Calculated properties

HfSnO4 [Pmma] | r2SCAN+D3(BJ)-ATM | m_e*: 0.75 m_e
CoScLiH₅ [P4/nmm, No. 129], +1.5% biaxial strain in the (001) plane | PET-OMat-S (machine-learned potential) | average volume per atom: 8.5 Å^3/atom
TaZrSiGe [Pmmm, No. 47], at 12 GPa | rev-vdW-DF2 | density of states N(E) averaged over approximately E_F ± 0.2 eV: 0.437 states/eV per atom
Ga2Al2As3Bi [Pm] | DFT-PBE | cell parameter a: 7.253 Å | b: 4.188 Å | lattice parameter c: 7.275 Å | density: 5.000 g cm⁻³ | average nearest-neighbor distance: 2.525 Å | β (conventional cell): 109.5 °
ZrSrO₃ [P4mm, No. 99], at 3 GPa | DFT-PBE | volumetric strain: -2.099 %
Ru₉WTa₂ [P4/mmm, No. 123] | DFT-PBEsol | average volume per atom: 14.2 Å^3/atom
Ni₂NBr [P3m1, No. 156], at 15 GPa | DFT-PBEsol | volumetric strain: -9.742 %
CdI₂, nanosheet | DFT-PBEsol | m_e*: 0.45 m_e
Zn₃STe₂ [P3m1, No. 156] | DFT-PBEsol | bulk elastic modulus: 56 GPa
wurtzite AlP | DFT-HSE06 | calculated electronic band gap: 2.67 eV; vs measured: AlP (F-43m): band gap = 2.5 eV
TlInCo₄ [P-6m2, No. 187] | AM05 | net magnetization: 0.65 Bohr magnetons per atom
Mo₂WNbSe₈ [P3m1, No. 156], at 2 GPa | GFN1-xTB (tight binding) | density of states N(E) averaged over approximately E_F ± 0.4 eV: 0.288 states/eV per atom
Ni₆ZrSi₆ [P6/mmm, No. 191], -0.75% uniaxial strain along [0001] | PET-OMat-S (machine-learned potential) | elastic strain energy: 0.822 meV per atom | uniaxial tensile stress (negative in compression): -2.712 GPa
TiZn2 [I4/mmm] | DFT-r2SCAN (remark: doubtful: it includes the strain energy of another functional's geometry) | formation energy per atom: -0.20 eV/atom
BaSn2PAs [P4mm] | PET-MAD-S 1.6 (machine-learned potential) | average volume per atom: 35.0 Å^3/atom
NbTaSc₂O₈ [C2, No. 5] | DFT-r2SCAN (remark: doubtful) | hole eff. mass (directional harmonic avg.): 2.307 m_e
ordered ZnSe₀.₅Te₀.₅ [P3m1, No. 156], +1.5% shear strain between [11-20] and [1-100] | DFT-PBE (remark: without LO-TO splitting) | highest-frequency Γ mode without LO–TO splitting: 197 cm^-1
MgCdZn2Te4 [Cm] | GLLB-SC | calculated E_g (direct): 2.114 eV
SiO2 [Cc] | DFT-HSE06 | calculated electronic band gap: 7.33 eV; vs measured: SiO2 (phase not stated): band gap = 9.0 eV (indirect)
VMo3Te2S6 [Pm] | rVV10 | average volume per atom: 20.7 Å^3/atom
Zn5S4Se [R3m] | DFT-PBE | m_e*: 0.16 m_e
SnPbK₂F₆ [P4/mmm, No. 123] | SevenNet-0 (machine-learned potential) (remark: without LO-TO splitting) | highest-frequency Γ mode without LO–TO splitting: 362 cm^-1
SnPb3O4 [I4mm], -1.2% biaxial strain in the (001) plane | GW (G0W0 from PBE) | calculated E_g (direct): 2.254 eV
VTiGe₂ [R-3m, No. 166] | PET-MAD-S 1.6 (machine-learned potential) | formation energy per atom: -0.24 eV/atom